First-principles data

Task: estimate the r2SCAN+rVV10 result for hexagonal Y10Sb3Te3 (P-62m).
Answer: density 6.26 g/cm³, energy above competing phases 39 meV/atom, cohesive energy 4.83 eV/atom and states at Fermi level 0.47 per eV per atom

Q: What does DFT-r2SCAN give for a CrB-type AlHf(001) slab?
A: The surface energy is 1.9 J/m².

Task: estimate the DFT-r2SCAN result for the (111) surface of PtBe5 (F-43m).
Answer: surface energy 2.2 J/m²

Task: estimate the DFT-HSE06 result for orthorhombic ZnAs (Pbca).
Answer: calculated least direct gap 1.37 eV and calculated band gap with spin-orbit coupling 0.91 eV
When it is measured, the band gap is 0.9 eV (diffuse reflectance).

Task: estimate the DFT-r2SCAN result for monoclinic Sn8Ag40Mg16F (Cm) (no spin).
Answer: calculated band gap 0.0 eV

Q: What does r2SCAN+rVV10, for its lowest face give for LaAgOTe (P4/nmm)?
A: The surface energy is 0.69 J/m² and the ionisation energy of the face is 4.01 eV.

Task: estimate the G0W0@r2SCAN, before the exciton result for orthorhombic Sr2Si5N8 (Pmn21).
Answer: calculated band gap by G0W0, before the exciton 5.10 eV

Q: What does DFT-HSE06 give for orthorhombic GeS (Pnma)?
A: The calculated band gap is 1.7 eV.
Experiment gives it a band gap of 1.59 eV (single crystal, room-temperature absorption).